trigonal B1 Ga2 P3 (P3m1), -2.25% biaxial strain in the (0001) plane | PET-OMat-S (machine-learned potential) | directionally averaged lattice thermal conductivity κ_L at 300 K 33.73 W/m-K | lattice thermal conductivity perpendicular to the c axis at 300 K 34.58 W/m-K | lattice thermal conductivity parallel to c (300 K) 32.02 W/m-K | mean phonon thermal conductivity κ_ph at 300 K, excluding phonon-isotope scattering 35.47 W/m-K
tetragonal Ag4 Cl5 Na1 (I4/mmm) | PBEsol | Θ_D (elastic) 168.1 K
tetragonal Co1 Ga1 Ir2 (P4/mmm) | r2SCAN (remark: not the ground state; doubtful; without LO-TO splitting) | highest phonon wavenumber at q = 0 (without LO–TO splitting) 249 cm⁻¹
rhombohedral B1 Te1 Ti2 (R-3m) | r2SCAN | min. optical phonon freq. at Γ (imag. as negative) 138.0 cm⁻¹ | ρ_ab (phonon-limited, 300 K) 27.63 μΩ·cm | phonon resistivity ρ_ph parallel to c at T = 300 K 158.4 μΩ·cm | electron-phonon mass enhancement parameter λ 0.491 | mean free path of electrons at 300 K 3.890 nm
trigonal Hf2 S2 Se4 Sn1 (P3m1), +1% uniaxial strain along [11-20] | r²SCAN+D3(BJ) | length of lattice vector a 3.733 angstrom | unit-cell edge length c 18.31 angstrom | crystal density 6.394 g/cc | mean nearest-neighbour distance 2.622 angstrom | min. Se–1NN distance 2.659 angstrom | longest Se–neighbour distance in the first coordination sphere 2.689 angstrom
tetragonal ordered Cd0.8Zn0.2Te (I-4m2) | LC-ωPBE | elastic stiffness coefficient c33 69.03 GPa | elastic stiffness coefficient c44 25.82 GPa | isotropic Poisson ratio (VRH) 0.334 | longitudinal acoustic velocity (polycrystalline average) 3.592 km/s | shear sound speed (polycrystalline) 1.792 km/s | Θ_D (elastic) 188.1 K
monoclinic Bi1 S1 Sb1 Se2 (Cm) | SevenNet-0+D3(BJ) (machine-learned potential) | modulus of rigidity (Hill average) 13.35 GPa | VRH Young's modulus 36.09 GPa | largest normal-mode wavenumber at the simulation cell's Brillouin-zone center 231.9 cm⁻¹ | isotropic Poisson ratio (VRH) 0.352
AgScSe2 (R-3m) | r2SCAN | volume 26.4 A^3/atom
monoclinic Cu1 Ga2 Li1 S2 Se2 (C2) | PBEsol (remark: doubtful) | static dielectric constant κ 10.3
orthorhombic Ba1 Be1 Ca1 Sb2 (Cmc21), -1.6% biaxial strain in the (100) plane | HISS | volume 29.3 A^3/atom
Zn3Cd3Se2Te4 (P3m1) | r2SCAN | directionally averaged hole effective mass (harmonic mean) 0.270 m0
monoclinic Br5 In3 Na2 (C2/m) | PET-MAD-S 1.6 (machine-learned potential) | volume 32.1 A^3/atom
cubic In1 Pt1 Sn1 (F-43m) | r2SCAN | crystal density 10.68 g/cc | mean nearest-neighbour distance 2.787 angstrom | average distance between Sn and its 4 nearest neighbours 2.787 angstrom | average distance between In and its 4 nearest neighbours 2.787 angstrom
TiSiC2 (P3m1), -2% uniaxial strain along [0001] | PBEsol | calculated minimum vertical band gap 1.054 eV
NiTe (R-3m), +2% uniaxial strain along [1-100] | LDA | DOS within ~0.2 eV of E_F 0.679 states/eV per atom | ⟨v_F⟩ 5.055 10⁵ m/s | strain energy per atom 1.652 meV/atom | stress along the uniaxial loading direction (positive for tension) 1.298 GPa
tetragonal As2 Ba1 Ni2 (I4/mmm), on the lattice of BaRu2As2 | HISS | calculated electronic band gap 0.00 eV [expt.: unstrained As2 Ba1 Ni2 (I4/mmm): band gap = 0 eV (metallic, no gap)]
tetragonal Mo1 S4 Sr1 (I41/a) | r2SCAN | volume 26.3 A^3/atom
orthorhombic Nb1 Ni1 Pt2 (Pmmn) | PBEsol | Θ_D (elastic) 349.1 K
trigonal Mg2 Rh1 (P-3m1) | PET-OMat-S (machine-learned potential) | volume 16.7 A^3/atom
gamma-titanium monoaluminide (P4/mmm), -2% uniaxial strain along [001] | BEEF-vdW | volume 16.1 A^3/atom
trigonal Al2 Mg2 S3 Te2 (P-3m1) | rVV10 (remark: without LO-TO splitting) | highest phonon wavenumber at q = 0 (without LO–TO splitting) 538 cm⁻¹
Cs2ThBr5I (I4mm), +1.6% uniaxial strain along [100] | HSE06 | calculated electronic band gap 4.84 eV
rhombohedral Br2 Pb2 Te1 (R-3m) | r²SCAN+rVV10+SOC | heat of formation -0.82 eV atom⁻¹
tetragonal Cl3 Fr1 Tl2 (I4/mmm) | optB88-vdW | calculated electronic band gap 3.15 eV
CaY2Pt3 (P4/mmm) | MS-B86bl | volume 21.4 A^3/atom
tetragonal Cd1 K2 O2 (I4/mmm) | HSE06 | heat of formation -1.08 eV atom⁻¹
trigonal Ag1 Cu1 Li1 (P3m1) | LDA | DOS within ~0.2 eV of E_F 0.276 states/eV per atom | ⟨v_F⟩ 10.35 10⁵ m/s
Cu3Au-type HfPt3 | LDA | DOS within ~0.4 eV of E_F 0.143 states/eV per atom
trigonal Hf1 Nb2 S6 (P-31m) | r²SCAN+D3(BJ) | min. optical phonon freq. at Γ (imag. as negative) 92.63 cm⁻¹
tetragonal Au4 Br1 Cl1 Rb6 (I4/mmm), on the lattice of Cs6Au4BrCl | PBEsol (remark: doubtful) | average high-frequency dielectric constant 4.334 | orientationally averaged refractive index in the long-wavelength limit 2.082
orthorhombic ordered PbGe1.5Si1.5 (Amm2) | r2SCAN | volume 25.7 A^3/atom
tetragonal As2 Mg1 (I4122) | r2SCAN | average electron effective mass 0.16 m0